Simulation summary

Within PET-OMat-S (machine-learned potential), CdHgZnSe3 [Imm2] is found to have a lowest optical phonon at the zone centre (negative if imaginary) of 29.79 cm⁻¹.
Within GGA-PBE, La5Fe4Ni2Zn11 [Cmmm] is found to have a net moment of 0.3 μB per atom.
Within GGA-PBE, fcc Ru is found to have a volume of 14 Å³ per atom. Measurements on Ru (P63/mmc) find a volume of 13.55 Å³/atom (diffraction).
Within r²SCAN, ScAlO3 [R-3c] (at 10 GPa) is found to have a mean electron mass of 2.23 electron masses.
Within GW (G₀W₀@PBE), Li2PNbS6 [R3] (+2% uniaxial strain along [1-100]) is found to have a calculated smallest direct gap of 1.598 eV.
Zr3N2O3 [Cmcm] was studied in PBE0@PBE, where its calculated band gap equals 5.1 eV.
Within r²SCAN, GaBN2 [P-4m2] is found to have a calculated smallest direct gap of 3.942 eV.
Within GGA-PBE, anatase-type SnO2 is found to have a volume of 15 Å³ per atom. In experiments on SnO2 (P42/mnm), the volume is 11.92 Å³/atom (diffraction).
Within PBE+D3(BJ), TiMo2ReS8 [Imm2] (+0.5% uniaxial strain along [100]) is found to have a lattice constant a of 3.172 Å, a lattice constant b of 23.82 Å, a lattice constant c of 5.501 Å, a density of 5.452 g/cm³, a mean distance to the nearest neighbour of 2.390 Å and a shortest distance from Ti to its first shell of neighbours of 2.386 Å.
Within r2SCAN+D3(BJ), LaB6 [Pm-3m] is found to have a volume of 10 Å³ per atom. In the lab, LaB6 (Pm-3m) shows a volume of 10.26 Å³/atom (diffraction).
body-centered cubic K was studied in GGA-PBE, where its density of states within about 0.2 eV of the Fermi level equals 0.768 states/eV per atom, its mean Fermi velocity equals 8.162 10⁵ m/s, its shear modulus (Hill average) equals 1.14 GPa, its Young's modulus (Hill average) equals 3.08 GPa, its elastic constant C11 equals 3.94 GPa and its elastic constant C12 equals 3.36 GPa. In the lab, it shows a shear modulus of 0.9 GPa (Voigt-Reuss-Hill average of measured elastic constants), a Young's modulus of 3.4 GPa, a C11 of 3.7 GPa (300 K) and a C12 of 3.3 GPa (single crystal).
SbBN2 [Pmmn] was studied in rev-vdW-DF2, where its longest distance from B to its first shell of neighbours equals 1.524 Å.
SnHfO4 [Pnc2] was studied in GGA-PBEsol, where its lattice constant a equals 5.208 Å, its lattice constant b equals 4.860 Å, its lattice constant c equals 5.689 Å, its density equals 8.332 g/cm³ and its mean distance to the nearest neighbour equals 2.030 Å.
Within DFT-LDA, PdPt3Te4 [Cm] (+1% biaxial strain in the (010) plane) is found to have a calculated band gap of 0.0 eV.
Within GGA-PBEsol, Ga2ScInO6 [R3] (-1% biaxial strain in the (0001) plane) is found to have an energy relative to the unstrained cell of 2.617 meV/atom and a mean in-plane stress, positive in tension of -3.938 GPa.
ZnSiO3 [C2/m] (at 6 GPa) was studied in GGA-PBE, where its calculated band gap equals 2.7 eV.